r2SCAN gives GdF3 (P6_3/m) a bulk modulus B0 of 70 GPa.
PBEsol gives MoCd6 (Fm-3m) a cell volume per atom of 20.9 Å^3/atom.
AM05 predicts that Fe5NiSi2 (P-4m2) has an electronic density of states near the Fermi level (within about 0.2 eV) of 0.634 states/eV per atom, a near-EF spin polarization of -0.92 % and a maximum spin magnetic moment on a single atom of 2.535 μ_B.
rVV10 gives C18H16N2O4 (P-1) a cell volume per atom of 9.3 Å^3/atom. As measured, it has a volume of 9.92 Å³/atom (293 K, diffraction).
PBEsol predicts that Ge6Pb2O (P-3m1) has an electronic density of states near the Fermi level (within about 0.2 eV) of 0.381 states/eV per atom.
rev-vdW-DF2 predicts that Ti2SnPtS8 (P2/m) has a cell volume per atom of 20.1 Å^3/atom.
PBEsol predicts that LiScBi2O6 (R3) has a bulk modulus B0 of 55 GPa.
PBEsol predicts that BaAg2GeSe3S (Cm) (biaxial ε∥ = +0.75%, (010) plane) has a cell volume per atom of 25.3 Å^3/atom.
PBEsol gives BiNbO4 (Cmc2_1) (under uniaxial strain of -2% in the [100] direction) a computed band gap Eg of 2.34 eV. Measurements on BiNbO4 (Pnna) find an optical gap of 3.08 eV (at an unstated temperature, by diffuse reflectance, on a polycrystal).
PBEsol predicts that Ga5N2PSb2 (R3m) (under an applied pressure of 10 GPa) has an electronic density of states near the Fermi level (within about 0.2 eV) of 0.272 states/eV per atom.
LDA predicts that ordered NiZr0.5Ti0.5 (C2/m) (under an applied pressure of 7.5 GPa) has an electronic density of states near the Fermi level (within about 0.2 eV) of 0.645 states/eV per atom.
BEEF-vdW predicts that TaTi (P4/nmm) (-1.5% biaxial strain in the (100) plane) has an electronic density of states near the Fermi level (within about 0.2 eV) of 1.925 states/eV per atom, a mean magnitude of the group velocity on the Fermi surface of 3.192 10⁵ m/s, an elastic strain energy of 4.138 meV per atom and a mean in-plane stress σ∥ (positive = tensile) of -2.120 GPa.
TM gives IrRu5 (Cmmm) (biaxial ε∥ = -3%, (001) plane) an electronic density of states near the Fermi level (within about 0.2 eV) of 0.966 states/eV per atom.
MS0 gives HfPtSe2Te2 (C2/m) a computed band gap Eg of 0.00 eV.
PBEsol gives ordered HfMo0.5W0.5O5 (Pm) (remark: doubtful) a hole effective mass mh* harmonically averaged over directions of 2.554 m0.
PET-MAD-S 1.6 (machine-learned potential) gives RbCuF6 (R-3) (remark: without LO-TO splitting) a top zone-centre optical mode of 672 cm⁻¹.
r2SCAN gives Lu3ScSb4 (Pm-3m) (under uniaxial strain of -3% in the [111] direction) a lattice constant a of 6.013 Å, a mass per unit volume of 8.079 g/cm3, a mean nearest-neighbor separation of 3.007 Å, a shortest Sc–neighbor distance in the first coordination shell of 3.007 Å, a longest Sc bond length in the first coordination shell of 3.007 Å and an average transverse strain of 1.015 %.
MACE-MPA-0 (machine-learned potential) gives KHTeO3 (P-1) a bulk modulus B0 of 11 GPa.
r2SCAN predicts that La2Al (Pnma) (on the lattice of La2Pt) has an electronic density of states near the Fermi level (within about 0.4 eV) of 0.979 states/eV per atom.
AM05 gives Ni3CuAl4 (Pmmm) a cell volume per atom of 12.0 Å^3/atom.
PET-OMat-S (machine-learned potential) predicts that Fe7Ni (Cmmm) has a formation enthalpy of 0.00 eV atom⁻¹.
HSE06 predicts that As3N5 (C2/c) has a cell volume per atom of 15.2 Å^3/atom.
r2SCAN gives ordered Cd0.25Hg0.75Se (R3m) a mass per unit volume of 7.249 g/cm3, a mean nearest-neighbor separation of 2.673 Å, a lattice constant a of 4.373 Å, a c-axis length of 42.75 Å and an average distance from the Se site to its 4 nearest neighbors of 2.676 Å.
r2SCAN predicts that Hf6Zn4InPb (I4/mmm) (biaxial ε∥ = +2%, (001) plane) has an electronic density of states near the Fermi level (within about 0.4 eV) of 0.701 states/eV per atom and a mean in-plane stress σ∥ (positive = tensile) of 2.515 GPa.
MACE-MPA-0 (machine-learned potential) predicts that Hf4C3N (Cmmm) (remark: without LO-TO splitting) has a top zone-centre optical mode of 677 cm⁻¹.
r2SCAN gives Be3HgZn3Se7 (R3m) a hole effective mass mh* harmonically averaged over directions of 0.517 m0.
SevenNet-0 (machine-learned potential) gives Ag3TeF8 (C222) a lowest zone-center optical phonon frequency (negative if imaginary) of -41.88 cm⁻¹.
PBEsol predicts that Hg3SnSe3Te (Amm2) has a bulk modulus B0 of 65 GPa.
r2SCAN+D3(BJ) gives C18H4Br4N4S4 (P-1) (under an applied pressure of 2 GPa) (remark: doubtful: the cell isn't fully relaxed) a cell volume per atom of 12.9 Å^3/atom.
r2SCAN gives Rh4Ir2In2BC (I4/mmm) (at the lattice parameters of Rh4Ni2In2BC) a computed band gap Eg of 0.00 eV.
PBEsol gives HfTiCu (P4/nmm) (biaxial ε∥ = +0.75%, (110) plane) an electronic density of states near the Fermi level (within about 0.2 eV) of 0.613 states/eV per atom, an elastic strain energy of 1.042 meV per atom and a mean in-plane stress σ∥ (positive = tensile) of 1.428 GPa.
r2SCAN gives WSiSe (P4/nmm) an electronic density of states near the Fermi level (within about 0.2 eV) of 0.367 states/eV per atom.